| Crystal | Space group | observed | Theory | Computed band gap [eV] |
|---|---|---|---|---|
| manganese carbodiimide | P6_3/mmc, #194 | MnCN2 (R-3m): band gap 3.4 eV (powder, 295 K, N K-edge X-ray emission and absorption) | r2SCAN | 1.89 |